At the DFT-PBEsol level, AuPd2V (#63) (remark: not the ground state) shows a N(E) within ~0.2 eV of E_F of 1.151 states/eV per atom, a spin polarisation near the Fermi level of 67.66 %, a largest local magnetic moment (spin contribution) of 1.442 μ_B and an energy difference ΔE with respect to the P4/mmm phase of 45.52 meV per atom. At the DFT-HSE06 level, N-Nb2O5 (#12) (+1.5% (100) biaxial strain) shows an atomic volume of 14.2 A^3/atom. Measurements on unstrained Nb2O5 (C2/c) find a volume of 11.91 Å³/atom (diffraction).